First-principles data

Calculations on gold diantimonide (space group Fm$\bar{3}$m) with r²SCAN+D3(BJ) yield a volume per atom of 26.1 Å³ per atom. Experimentally, it has a volume of 24.57 Å³/atom (diffraction). With GGA-PBE, we obtain for IrMgAs$_{2}$ (space group R3m) a density of electronic states g(E) within roughly 0.2 eV on either side of the Fermi level of 0.535 states/eV per atom and a mean Fermi speed of 4.727 10⁵ m/s. With GGA-PBEsol, we obtain for BaSrRu2O6 (space group P4/mmm) (-0.5% biaxial strain in the (100) plane) a volume per atom of 12.3 Å³ per atom. With GGA-PBEsol, we obtain for ordered PbZr$_{0.5}$Ti$_{0.5}$O$_{3}$ (space group Amm2) (at 15 GPa) a cell parameter a of 3.912 angstrom, a lattice parameter b of 7.825 angstrom, a c of 7.997 angstrom, a density of 8.811 g/cm^3, a nearest-neighbor distance averaged over all atoms of 2.028 angstrom and a shortest Zr nearest-neighbour distance of 1.957 angstrom. With PET-OMat-S (machine-learned potential), we obtain for RuGe2 (space group Fm-3m) (remark: without LO-TO splitting) a highest optical phonon frequency at Γ of 172 1/cm. Calculations on AlBAs$_{2}$ (space group I2$_{1}$2$_{1}$2$_{1}$) (uniaxially strained by -1% along [001]) with HSE06@PBE yield a calculated lowest direct band-gap energy E$_{dir}$ of 1.449 eV. With GGA-PBE, we obtain for Ni$_{2}$PdCo$_{2}$Fe$_{5}$ (space group P4/mmm) (uniaxially strained by +1.5% along [001]) a volume per atom of 12.0 Å³ per atom. With LDA, we obtain for Cu$_{2}$AsCl (space group P4mm) a density of electronic states g(E) within roughly 0.2 eV on either side of the Fermi level of 0.329 states/eV per atom and a mean Fermi speed of 4.835 10⁵ m/s. Calculations on NiPtCoFe (space group Pmmm) ((001)-plane biaxial strain: -2%) with GGA-PBEsol yield a density of electronic states g(E) within roughly 0.2 eV on either side of the Fermi level of 0.726 states/eV per atom, a mean Fermi speed of 3.683 10⁵ m/s, a near-E$_{F}$ spin polarization of -41.28 % and a largest atomic spin magnetic moment of 2.877 Bohr magnetons. Calculations on ordered GeS$_{0.5}$Se$_{0.5}$ (space group R$\bar{3}$m) with MS2 (remark: doubtful: it includes the strain energy of another functional's geometry) yield an E$_{form}$ of -0.18 eV per atom. Calculations on a sheet of HfZrS2Se2 with GGA-PBE yield a cell parameter a of 3.716 angstrom, a lattice parameter b of 6.444 angstrom, a nearest-neighbor distance averaged over all atoms of 2.604 angstrom and a z$_{max}$ − z$_{min}$ of the atomic positions of 3.252 angstrom. With r²SCAN+rVV10, we obtain for PbCoH$_{3}$ (space group Cmcm) a lowest zone-centre optic mode frequency (negative when imaginary) of -45.61 1/cm. With PET-OMat-S (machine-learned potential), we obtain for silver chromium disulfide (space group R3m) ((0001)-plane biaxial strain: +1%) a lowest zone-centre optic mode frequency (negative when imaginary) of 28.06 1/cm. Calculations on Pd$_{4}$LaCaGe$_{4}$ (space group C2/m) with GGA-PBE yield a density of electronic states g(E) within roughly 0.2 eV on either side of the Fermi level of 0.546 states/eV per atom. With optB86b-vdW, we obtain for Co$_{4}$CaO$_{8}$ (space group R$\bar{3}$m) (remark: doubtful) a density of electronic states g(E) within roughly 0.4 eV on either side of the Fermi level of 0.572 states/eV per atom and a near-E$_{F}$ spin polarization of -61.93 %. Calculations on ordered AlP$_{0.5}$As$_{0.5}$ (space group P$\bar{4}$m2) (under biaxial strain of +2.4% in the (001) plane, other dimensions fixed) with GFN1-xTB (tight binding) yield an E$_{strain}$ of 11.08 meV per atom and an avg. in-plane stress (+ = tension) of 3.234 GPa. Calculations on In$_{4}$AuNi$_{6}$Pd (space group Pmm2) ((001)-plane biaxial strain: -0.8%) with GGA-PBE yield a longest Pd bond length in the first coordination shell of 2.576 angstrom and a perpendicular strain ε$_{⊥}$ along the (001) normal of 0.757 %. Calculations on NiAg$_{2}$O$_{2}$F (space group P$\bar{3}$m1) with PBE+U yield a largest atomic spin magnetic moment of 1.610 Bohr magnetons. Calculations on GeSiN$_{2}$O (space group Cm) ((001)-plane biaxial strain: -1%) with GLLB-SC yield an electron effective mass m* of 0.46 m₀. Calculations on cristobalite-type boron phosphate (uniaxially strained by -0.5% along [110]) with r²SCAN yield an E$_{strain}$ of 0.086 meV per atom and an axial stress under uniaxial loading (tensile positive) of -0.525 GPa. Calculations on In$_{3}$PSb$_{2}$ (space group I$\bar{4}$m2) with r²SCAN yield a volume per atom of 31.8 Å³ per atom. With PBE+U, we obtain for Mn$_{4}$Fe$_{3}$SnO$_{12}$ (space group Im$\bar{3}$) a largest atomic spin magnetic moment of 4.250 Bohr magnetons. Calculations on ordered Sn$_{0.5}$Ge$_{2.5}$N$_{4}$ (space group R$\bar{3}$m) (uniaxially strained by -1% along [1$\bar{1}$00]) with GGA-PBE yield a cell parameter a of 5.927 angstrom, a c of 14.77 angstrom, a density of 6.540 g/cm^3, a nearest-neighbor distance averaged over all atoms of 1.959 angstrom, a shortest Ge nearest-neighbour distance of 1.901 angstrom and a longest Ge bond length in the first coordination shell of 2.056 angstrom. With GGA-PBE, we obtain for ordered Al$_{0.25}$Ga$_{0.75}$N (space group Pm) an avg. NN distance at the Al site (4 neighbors) of 1.913 angstrom. With PET-MAD-S 1.6 (machine-learned potential), we obtain for Al$_{2}$Ga$_{3}$N$_{2}$As$_{3}$ (space group Imm2) an E$_{form}$ of -0.44 eV per atom. With r²SCAN, we obtain for In3Ga2AlSb6 (space group Cm) a volume per atom of 32.0 Å³ per atom. With PET-OMAD-S (machine-learned potential), we obtain for AlGa$_{2}$N$_{3}$ (space group P3m1) ((11$\bar{2}$0)-plane biaxial strain: +1%) a volume per atom of 11.2 Å³ per atom. Calculations on In2GaAl3N6 (space group Cm) with SevenNet-0 (machine-learned potential) yield a lowest zone-centre optic mode frequency (negative when imaginary) of 92.86 1/cm. Calculations on LiPd$_{3}$ (space group Pm$\bar{3}$m) with revPBE (remark: without LO-TO splitting) yield a highest optical phonon frequency at Γ of 362 1/cm. Calculations on Cr$_{2}$SiP$_{4}$ (space group Pnma) with GGA-PBE yield a largest atomic spin magnetic moment of 0.000 Bohr magnetons. Calculations on ZrSSe (space group P3m1) with PET-OMAD-S+D3(BJ) (machine-learned potential) yield a compression modulus of 47 GPa. Calculations on ordered Mg$_{0.5}$Zn$_{0.5}$O (space group P4/mmm) with LAK (remark: doubtful) yield a lowest zone-centre optic mode frequency (negative when imaginary) of 181.3 1/cm.